DFT results

Task: estimate the HSE06 result for ZrAgCuSn (F-43m) (remark: without LO-TO splitting).
Answer: highest Γ-point phonon frequency 159 cm-1

Q: What does PET-OMat-S (machine-learned potential) give for AsNaSe2 (R-3m) (remark: without LO-TO splitting)?
A: The highest Γ-point phonon frequency is 215 cm-1.

Q: What does GGA-PBEsol give for PbBi2ZrO6 (R3) (remark: without LO-TO splitting)?
A: The highest Γ-point phonon frequency is 588 cm-1.

Task: estimate the GGA-PBEsol result for Bi2OS2 (Ibam) (strained +4.5% in shear between [100] and [001]) (remark: without LO-TO splitting).
Answer: highest Γ-point phonon frequency 440 cm-1

Q: What does PET-MAD-S 1.6+D3(BJ) (machine-learned potential) give for Cu2F6Te (R-3) (remark: without LO-TO splitting)?
A: The highest Γ-point phonon frequency is 423 cm-1.

Q: What does r²SCAN give for CdO6Ra2Se (Fm-3m) (cell parameters taken from Ra2ZnSeO6) (remark: without LO-TO splitting)?
A: The highest Γ-point phonon frequency is 700 cm-1.

Task: estimate the r²SCAN result for Tl6WO12 (R-3) (remark: without LO-TO splitting).
Answer: highest Γ-point phonon frequency 797 cm-1

Task: estimate the GGA-PBEsol result for Cu6NZn2 (P4/mmm) (remark: without LO-TO splitting).
Answer: highest Γ-point phonon frequency 723 cm-1

Task: estimate the HSE06 result for Hf2OSi (P63/mmc) (remark: without LO-TO splitting).
Answer: highest Γ-point phonon frequency 464 cm-1

Q: What does PET-OMat-S (machine-learned potential) give for CrZnAl2 (I-4m2) (on the lattice of WZnAl2) (remark: without LO-TO splitting)?
A: The highest Γ-point phonon frequency is 304 cm-1.

Q: What does GGA-PBEsol give for HfMgN2 (I41/amd) (remark: without LO-TO splitting)?
A: The highest Γ-point phonon frequency is 566 cm-1.

Task: estimate the r²SCAN result for GeSi2 (I41/amd) (remark: without LO-TO splitting).
Answer: highest Γ-point phonon frequency 490 cm-1

Task: estimate the PET-OMAD-S (machine-learned potential) result for As2Ga3InSb2 (Amm2) (pressure: 6 GPa) (remark: without LO-TO splitting).
Answer: highest Γ-point phonon frequency 265 cm-1

Task: estimate the PET-OMAD-S (machine-learned potential) result for Ca4Zn (I4/mmm) (remark: without LO-TO splitting).
Answer: highest Γ-point phonon frequency 172 cm-1

Q: What does r²SCAN give for Al4Ir (R-3m) (remark: without LO-TO splitting)?
A: The highest Γ-point phonon frequency is 369 cm-1.

Q: What does r²SCAN give for CdS2SeZn2 (C222) ((001) plane strained biaxially by +1%) (remark: without LO-TO splitting)?
A: The highest Γ-point phonon frequency is 312 cm-1.

Q: What does r²SCAN give for GePb2Si2C4Sn (P1) (+1% uniaxial strain along [001]) (remark: without LO-TO splitting)?
A: The highest Γ-point phonon frequency is 725 cm-1.

Q: What does GGA-PBEsol give for Ba2CdCu (R3m) (remark: without LO-TO splitting)?
A: The highest Γ-point phonon frequency is 144 cm-1.

Q: What does GGA-PBEsol give for Ga4AsP3 (I-42m) (remark: without LO-TO splitting)?
A: The highest Γ-point phonon frequency is 373 cm-1.

Q: What does r²SCAN give for BaCu2Al (R-3m) (+0.75% uniaxial strain along [0001]) (remark: without LO-TO splitting)?
A: The highest Γ-point phonon frequency is 316 cm-1.

Task: estimate the PET-OMat-S (machine-learned potential) result for ScZn2Al (P4/mmm) (remark: without LO-TO splitting).
Answer: highest Γ-point phonon frequency 289 cm-1

Task: estimate the SevenNet-0 (machine-learned potential) result for open-framework elemental silicon (Si24) (Cmcm) (strained +2.25% in shear between [010] and [001]) (remark: without LO-TO splitting).
Answer: highest Γ-point phonon frequency 430 cm-1
In experiments on unstrained Si (Fd-3m), the highest zone-centre phonon is 520 cm⁻¹ (Raman scattering).

Q: What does r²SCAN give for CuIrNi (I4mm) (pressure: 5 GPa) (remark: without LO-TO splitting)?
A: The highest Γ-point phonon frequency is 274 cm-1.

Q: What does GGA-PBEsol give for Ba2Cu2MnO2Se2 (I4/mmm) (remark: without LO-TO splitting)?
A: The highest Γ-point phonon frequency is 412 cm-1.

Task: estimate the LDA result for In2Al2PSb2As (C2) (remark: without LO-TO splitting).
Answer: highest Γ-point phonon frequency 390 cm-1

Task: estimate the SevenNet-0 (machine-learned potential) result for FeGe3La (I4mm) (biaxially strained by -2.25% in the (001) plane, cell otherwise fixed) (remark: without LO-TO splitting).
Answer: highest Γ-point phonon frequency 280 cm-1

Q: What does PET-OMAD-S (machine-learned potential) give for C2NbTi (P-6m2) (remark: without LO-TO splitting)?
A: The highest Γ-point phonon frequency is 618 cm-1.

Task: estimate the rVV10 result for Hf3Pt2SSe9 (P3m1) (remark: without LO-TO splitting).
Answer: highest Γ-point phonon frequency 285 cm-1

Task: estimate the r2SCAN+D3(BJ) result for InGa3P4 (P3m1) (remark: without LO-TO splitting).
Answer: highest Γ-point phonon frequency 391 cm-1

Q: What does GGA-PBEsol give for rhombohedral perovskite potassium metaniobate (remark: without LO-TO splitting)?
A: The highest Γ-point phonon frequency is 574 cm-1.
Experimentally, it has a highest zone-centre phonon of 600 cm⁻¹ (A1(TO) frequency).

Task: estimate the LDA result for MoSi2-type PdTi2 (I4/mmm) (remark: without LO-TO splitting).
Answer: highest Γ-point phonon frequency 329 cm-1

Q: What does r²SCAN give for SrNi2Si2N (I4/mmm) (remark: without LO-TO splitting)?
A: The highest Γ-point phonon frequency is 941 cm-1.